{"compound": "Mg₅Y", "space_group": "P4/mmm, #123", "method": "r2SCAN meta-GGA", "maximum sphere-projected spin moment [μ_B]": 0.26}
{"compound": "PSnTe₃", "space_group": "Pc, #7", "method": "r2SCAN+SOC", "spin splitting ΔE_VB [meV]": 66, "spin splitting of the conduction band [meV]": 30}
{"compound": "LaRh(BO3)2", "space_group": "R-3", "method": "r2SCAN meta-GGA", "average volume per atom [Å³ per atom]": 11}
{"compound": "Sc4Hf2Sn3C3", "space_group": "C2/c", "method": "r2SCAN meta-GGA", "principal component of the electric field gradient at the hafnium site [×10²¹ V/m²]": 9.36, "η_Q(Hf)": 0.07, "size of the Hf NMR quadrupolar coupling C_Q [MHz]": 763, "highest Hf NQR frequency [MHz]": 163}
{"compound": "Co₂DySi₂", "space_group": "I4/mmm, #139", "method": "r2SCAN meta-GGA", "average volume per atom [Å³ per atom]": 14, "lab value": "volume = 15.10 Å³/atom (diffraction)"}
{"compound": "HfLiRbS₃", "space_group": "Cmcm, #63", "method": "r2SCAN meta-GGA", "Li–S nearest-neighbor distance [Å]": 2.31, "Hf–S nearest-neighbor distance [Å]": 2.57, "Rb–S nearest-neighbor distance [Å]": 3.33}
{"compound": "Y2Cu7", "space_group": "R-3m", "method": "r2SCAN meta-GGA", "imaginary part of the interband dielectric function at 0.5 eV": 127, "imaginary part of the interband dielectric function at 0.75 eV": 54, "imaginary part of the interband dielectric function at 1 eV": 31, "imaginary part of the interband dielectric function at 1.25 eV": 24, "imaginary part of the interband dielectric function at 1.5 eV": 18, "imaginary part of the interband dielectric function at 2 eV": 11}
{"compound": "Bi₃Zr₁₃", "space_group": "Amm2, #38", "method": "r2SCAN meta-GGA", "ΔH_f [eV atom⁻¹]": -0.2}